Simulation summary

| Formula | Space group | Case | measured | Method | Remark | Calculated band gap E_g [eV] |
|---|---|---|---|---|---|---|
| La₂NSeF (110) surface | C2/m, monoclinic | 7.6 Å slab | - | HSE06 hybrid DFT | doubtful: the cells may differ in a second way, such as a distortion that only some of them made, so their differences needn't come from the stated change | 2.58 |
| Ge₂Si₇C | R3m, rhombohedral | - | - | sX-LDA | - | 0.00 |
| NaLi2AgI4 | I-42m | - | - | HSE06 hybrid DFT | - | 4.27 |
| ordered Hf₀.₅Ti₀.₅VN₂ (11-20) surface | R3m, rhombohedral | 4.5 Å slab | - | r2SCAN meta-GGA | - | 0.00 |
| Ga₂AlFe₆B₆ | C2/m, monoclinic | - | - | PBEsol+DMFT | - | 0.00 |
| Al₃Pt₂Sr₂ | C2/m, monoclinic | - | - | DFT (PBEsol) | - | 0.00 |
| Ni₃Fe₂Mn (110) surface | Amm2, orthorhombic | 4.9 Å slab | - | HSE06 hybrid DFT | - | 0.00 |
| ordered GeS₀.₅Se₀.₅ | P2₁/c, monoclinic | nanosheet, thickness 1 layer | bulk GeS0.5Se0.5 (alloy, Pnma): band gap 1.28 eV (optical absorption) | HSE12 | - | 2.06 |
| Au₄GeBi₂ (110) surface | P2₁/m, monoclinic | 9.0 Å slab | - | HSE06 hybrid DFT | - | 0.00 |
| MgHgS2 | Cm | (010) surface, 5.7 Å film | - | DFT (PBEsol) | - | 2.11 |
| CuInS2 | Pnma | (010) surface, 9.5 Å film | bulk CuInS2 (chalcopyrite): band gap 1.5 eV (direct, rounded value) | N12 | - | 0.59 |
| ErSCl | Pmmn, orthorhombic | nanosheet, number of layers: 2 | - | rVV10 | doubtful: the run may have ended in a false, metastable or unconverged electronic or spin state | 0.00 |
| Bi₂Ca₃Sb (10-10) surface | P6₃/mcm, hexagonal | 21.5 Å slab | - | HSE12 | - | 0.00 |
| VMg₅O₆ (010) surface | C2/m, monoclinic | 9.0 Å slab | - | HSE06 hybrid DFT | - | 0.00 |
| Ni₂MnW (100) surface | I4/mmm, tetragonal | 7.1 Å slab | - | PBEsol+DMFT | - | 0.00 |
| Te₂O₂SeS | Pm, monoclinic | - | - | HSE06+D3 | - | 2.29 |